With rVV10, we obtain for Nb2Mo3Se10 [Cm] (at 2 GPa) an atomic volume of 21 Å^3/atom.
With DFT (r2SCAN), we obtain for AgCu₄NiIn₂ [Pm, no. 6] an atomic volume of 14 Å^3/atom.
With hybrid DFT (HSE06), we obtain for MoWCr₁₀ [P1̄, no. 2] an atomic volume of 12 Å^3/atom.
Calculations on Pd₂Cu₃Ni₂ [R3m, no. 160] with DFT (PBEsol) yield an atomic volume of 12 Å^3/atom.
Calculations on Pb2Mg6Se4Te3S [Fmm2] with DFT (PBEsol) yield an atomic volume of 31 Å^3/atom.
With MACE-MPA-0 (machine-learned potential), we obtain for AgSn [P6/mmm, no. 191] an atomic volume of 25 Å^3/atom.
Calculations on Pd7In [I4/mmm] (-3% uniaxial strain along [001]) with GFN1-xTB (tight binding) yield an atomic volume of 16 Å^3/atom.
With DFT (r2SCAN), we obtain for cobalt phosphoselenide [P2₁/c, no. 14] an atomic volume of 15 Å^3/atom.
Calculations on GaB₄As₃PSb [P1, no. 1] ((100) in-plane biaxial strain of +2%) with DFT (r2SCAN) yield an atomic volume of 16 Å^3/atom.
With DFT (PBEsol), we obtain for Sc4GeSe3 [P2/c] (-1% biaxial strain in the (001) plane) an atomic volume of 20 Å^3/atom.
With DFT (PBEsol), we obtain for Na₄SnP₂ [R3̄m, no. 166] an atomic volume of 26 Å^3/atom.
Calculations on B1 zirconium nitride with DFT (PBEsol) yield an atomic volume of 12 Å^3/atom. In experiments on it, the volume is 11.99 Å³/atom (diffraction).